Simulation summary

compound & space group & case & method & remark & result & experiment \\
\hline
Na2PdC2 & P-3m1 & +1.2% biaxial strain in the (0001) plane & PBEsol & - & strain normal to the (0001) plane -0.103 % & - \\
Zn5Se2Te3 & R3m & +2% biaxial strain in the (10-10) plane & PBE & - & lattice constant c 53.00 Å; density 5.183 g/cm³; mean distance to the nearest neighbour 2.585 Å; shortest distance from Te to its first shell of neighbours 2.646 Å; longest distance from Te to its first shell of neighbours 2.710 Å; strain normal to the (10-10) plane -1.453 % & - \\
NaCu$_{3}$F$_{7}$ & C2/c & (010) biaxial strain, ε = -3% & PBE & doubtful & lattice constant a 11.94 Å; lattice constant b 7.734 Å; lattice constant c 6.826 Å; density 4.215 g/cm³; mean distance to the nearest neighbour 1.944 Å; shortest distance from F to its first shell of neighbours 1.900 Å & NaCu3F7 (C2/c): a = 12.124, b = 7.344, c = 6.924 Å (diffraction structure refinement, on the paper's own axes) \\
BiGaO$_{3}$ & R-3c & - & PBE+D3 & without LO-TO splitting & highest zone-center phonon frequency 665 cm-1 & - \\
AuIn3 & I4/mmm & - & MACE-MPA-0 (machine-learned potential) & - & volume 24.2 Å³/atom & - \\
HfTiI8 & P2 & - & LDA & - & volume 35.7 Å³/atom & - \\
Mg$_{3}$ZnO$_{4}$ & Cmmm & - & MACE-MPA-0 (machine-learned potential) & - & elastic Debye temperature 730.2 K & - \\
InN & - & - & HSE06 & - & calculated band gap 0.73 eV & band gap 0.7 eV (300 K, direct) \\